Q: What does r²SCAN give for Sr2Pd6As (Immm) (no spin)?
A: The calculated band-gap energy is 0.00 eV.

Task: estimate the r2SCANh result for Cu16Zn8HfSi7S32 (Cm).
Answer: calculated band-gap energy 2.53 eV

Task: estimate the r2SCAN+rVV10 result for Sc2NiGe (P21/m).
Answer: calculated band-gap energy 0.00 eV

Q: What does HSE give for titanium(IV) carbonate (P2$_1$/c)?
A: The calculated band-gap energy is 3.47 eV.

In experiments on Mg0.25Zn0.75Te (alloy, F-43m), the band gap is 2.4 eV (UV-vis-NIR transmittance).
Task: estimate the DD-RSH-CAM with spin-orbit coupling result for ordered Mg$_{0.25}$Zn$_{0.75}$Te (I$\bar{4}$2m).
Answer: calculated band-gap energy 2.67 eV

Q: What does r2SCAN+rVV10 give for AlGeW (P3$_2$12)?
A: The calculated band-gap energy is 0.00 eV.

Q: What does HSEsol give for AlBi7Ag8K8Cl40 (P-1, no. 2)?
A: The calculated band-gap energy is 3.64 eV.

Task: estimate the r²SCAN result for D019 Co$_3$W.
Answer: calculated band-gap energy 0.00 eV

Task: estimate the r²SCAN result for BeIr$_2$La$_2$ (C2/c).
Answer: calculated band-gap energy 0.00 eV

Task: estimate the r²SCAN result for Rb2SiAs2 (Ibam).
Answer: calculated band-gap energy 1.34 eV

Task: estimate the HSE result for Ba$_{24}$O$_{48}$SW$_7$ (Fm$\bar{3}$m).
Answer: calculated band-gap energy 3.67 eV

Q: What does r²SCAN give for Fe$_2$IrSi (F$\bar{4}$3m)?
A: The calculated band-gap energy is 0.00 eV.